Computed values

With DFT (PBE), we obtain for HgZnCd$_{3}$SeTe$_{4}$ (space group #21) a mean atomic volume of 34 Å3/atom.

With Stillinger-Weber (force field), we obtain for ZnCdS$_{2}$ (space group #8) a mean atomic volume of 22 Å3/atom.

With SevenNet-0 (machine-learned potential), we obtain for PbRu3O8 (space group Cmmm) (-1.5% biaxial strain in the (001) plane) a mean atomic volume of 12 Å3/atom.

Calculations on Pb2SnTiO6 (space group P4mm) with DFT (PBE) yield a mean atomic volume of 15 Å3/atom.

With DFT (PBEsol), we obtain for Zn$_{5}$Mg$_{3}$O$_{8}$ (space group #156) a mean atomic volume of 12 Å3/atom.

Measurements on MnS2 (Pa-3) find a volume of 18.76 Å³/atom (diffraction). With PET-OMat-S (machine-learned potential), we obtain for manganese disulfide (space group #227) a mean atomic volume of 18 Å3/atom.

Calculations on AlGaN$_{2}$ (space group #123) ((001) biaxial strain, ε = +1.6%) with DFT-LDA yield a mean atomic volume of 9 Å3/atom.

With DFT (PBEsol), we obtain for Al$_{8}$Co$_{4}$Zr (space group #139) a mean atomic volume of 14 Å3/atom.